DFT results

Q: What does SevenNet-0 (machine-learned potential) give for TiIr in P4/mmm (-0.8% uniaxial strain along [110])?
A: The mean atomic volume is 15.1 A^3/atom.
In the lab, unstrained TiIr (P4/mmm) shows a volume of 15.21 Å³/atom (diffraction).